MACE-MPA-0 (machine-learned potential) predicts that cubic perovskite NaSbO3 has a Debye temperature derived from elastic moduli of 626.2 K.

PBEsol predicts that cubic CuNiAuZn (F-43m, No. 216) has an electronic density of states near the Fermi level (within about 0.2 eV) of 0.443 states/eV per atom and an average electron speed at the Fermi level of 7.475 10⁵ m/s.

PBEsol gives tetragonal Sr2ZrTiO6 (P4mm, No. 99) an E_f of -3.3 eV atom⁻¹.

PBE predicts that hexagonal HfTaN2 (P-6m2, No. 187) has a cell volume per atom of 11 Å³/atom.

MACE-MPA-0 (machine-learned potential) predicts that rhombohedral VNb2TaC4 (R3m, No. 160) (+1.5% [0001] uniaxial strain, lateral dimensions fixed) has a strain energy per atom of 3.764 meV atom⁻¹ and a uniaxial stress σ (positive in tension) of 7.363 GPa.

PBE gives a sheet of HfSnSe4 (+1% uniaxial strain along a shortest lattice vector) a lateral strain ε_lat (in-plane) of -0.346 %.

PBE predicts that cubic Mg2Pb (Fm-3m, No. 225) (remark: without LO-TO splitting) has a highest optical phonon frequency at Γ of 195 cm^-1.

PBE+U predicts that tetragonal Na3Mn2F7 (I4/mmm, No. 139) has a magnetic moment of 0.0 μB per atom.

SevenNet-l3i5+D3(BJ) (machine-learned potential) predicts that orthorhombic HfMoO5 (Pmn21, No. 31) (+2.4% [010] uniaxial strain, lateral dimensions fixed) has a strain energy per atom of 6.677 meV atom⁻¹ and a uniaxial stress σ (positive in tension) of 5.965 GPa.

PBEsol predicts that hexagonal TaMoB4 (P-6m2, No. 187) has a cell volume per atom of 9 Å³/atom.

PBE predicts that V2TiC3 (P-3m1) has a density of 5.467 g/cm^3, a mean nearest-neighbour (NN) spacing of 2.101 Å, a lattice parameter a of 2.986 Å, a c of 7.307 Å and a mean distance d_avg of the 6 nearest atoms from the V site of 2.096 Å.

rigid-ion Morse (force field) predicts that orthorhombic BaCa2Ti3O9 (Cmmm, No. 65) ((100) biaxial strain, ε = +1.5%) has a cell volume per atom of 12 Å³/atom.

When RuSi (P213) is measured, the band gap is 0.26 eV (electrical transport). WC predicts that FeSi-type RuSi (P213) has a theoretical lowest direct band-gap energy E_dir of 0.328 eV.

Measurements on NiSi (Pnma) find a density of 5.92 g/cm³ and a = 5.182, b = 3.334, c = 5.619 Å (powder X-ray diffraction, on the paper's own axes). PBE predicts that MnP-type NiSi (Pnma) has a density of 5.896 g/cm^3, a mean nearest-neighbour (NN) spacing of 2.288 Å, a lattice parameter a of 5.197 Å, a lattice parameter b of 3.341 Å, a c of 5.631 Å and a mean distance d_avg of the 10 nearest atoms from the Ni site of 2.492 Å.

PBEsol gives trigonal Ga6P5As (P3m1, No. 156) a density of 4.377 g/cm^3, a mean nearest-neighbour (NN) spacing of 2.359 Å, a lattice parameter a of 3.870 Å, a c of 18.96 Å and a mean distance d_avg of the 4 nearest atoms from the Ga site of 2.370 Å.

MACE-MPA-0 (machine-learned potential) predicts that orthorhombic MnFePt2 (Pmmm, No. 47) (remark: not the ground state) has a cell volume per atom of 14 Å³/atom.